compound	space group	case	method	remark	result	experiment
TiCoCuAl	Pmm2, orthorhombic	(110) facet, d$_{slab}$ = 6.5 Å	LDA	doubtful: it includes the strain energy of another functional's geometry	surface energy 1.82 J m-2	-
GaAl$_2$P$_2$As	P1, triclinic	neutral missing P atom (V$_{\mathrm{P}}$) (site 2 of 4), supercell size: 24 atoms	PBE	-	avg. 1NN radial relaxation around the defect (+ outward, − inward) -0.112 Å; maximum host-atom displacement 0.558 Å	-
CoPtNi	-	(001)-oriented film, ~13 Å slab cut parallel to {0001} of the hexagonal parent structure, with Al occupying the outermost Pt sites	PBEsol	-	density of states N(E) averaged over approximately E$_F$ ± 0.2 eV 1.162 states/eV per atom; spin polarisation of the electronic states near the Fermi level -55.79 %; max. atomic spin moment m$_s$ 1.726 μB	-
TlYS$_2$	R$\bar{3}$m, rhombohedral	(11$\bar{2}$0) facet, d$_{slab}$ = 7.9 Å	vdW-DF-C09	-	EA 2.78 eV	-
PdNiGeSi	Pmc21	(010) surface, 17.7 Å film	LDA	-	surface energy 1.92 J m-2	-
A7 Sb	-	(10$\bar{1}$1) facet, d$_{slab}$ = 3.6 Å	optB86b-vdW	doubtful: it includes the strain energy of another functional's geometry	surface energy 0.40 J m-2	-
WTaO$_4$	P$\bar{4}$2$_1$m, tetragonal	neutral missing Ta atom (V$_{\mathrm{Ta}}$), relative to the pure elements, supercell of 24 atoms	SCAN	doubtful: it includes the strain energy of another functional's geometry	defect formation energy 3.32 eV	-
C	R$\bar{3}$m, rhombohedral	N at a substitutional site (N$_{\mathrm{C}}$) (site 2 of 2), on 1 of 64 sublattice sites	rVV10	-	length of lattice vector a 2.468 Å; c-axis length 20.66 Å; average nearest-neighbor distance at the 3-coordinate dopant site 1.415 Å; ΔV/V (per-atom volumes) -0.065 %	-
Hf$_3$Zr$_2$N$_5$	Immm, orthorhombic	neutral Zr-on-Hf antisite (Zr$_{\mathrm{Hf}}$) (site 2 of 2), supercell size: 30 atoms	r2SCAN	-	density of states N(E) averaged over approximately E$_F$ ± 0.4 eV 0.294 states/eV per atom	-
In$_2$Al$_2$AsSb$_3$	Pm, monoclinic	neutral missing Al atom (V$_{\mathrm{Al}}$) (site 1 of 4), relative to the pure elements, supercell of 32 atoms	PBE	doubtful	defect formation energy 2.15 eV	-
Ca2Ir3O8	R-3m	-	PBE	doubtful: it includes the strain energy of another functional's geometry	formation enthalpy -1.54 eV/atom	-
trigonal LiNbO$_3$	-	-	PET-OMAD-S (machine-learned potential)	-	atomic volume 10.5 A^3/atom	volume = 10.61 Å³/atom (293 K, diffraction)
Nb2AsP	Imm2	under -0.75% of biaxial strain in the (001) plane ({001} on the underlying tetragonal axes)	PBEsol	-	density of states N(E) averaged over approximately E$_F$ ± 0.4 eV 0.273 states/eV per atom	-
SrNi$_2$Ge$_2$	I4/mmm, tetragonal	(101) facet, d$_{slab}$ = 11.5 Å	optB88-vdW	-	density of states N(E) averaged over approximately E$_F$ ± 0.2 eV 0.658 states/eV per atom	-
LaTaO4	P2/c	-	LDA	-	theoretical density 8.032 g/cc; average nearest-neighbour interatomic distance 1.995 Å; length of lattice vector a 5.269 Å; lattice parameter b 5.605 Å; c-axis length 5.416 Å; lattice angle β of the conventional cell 97.07 °	-
Mg2AsCl	R3m	(11-20) surface, 8.7 Å film	PET-MAD-S 1.6 (machine-learned potential)	-	surface energy 0.35 J m-2	-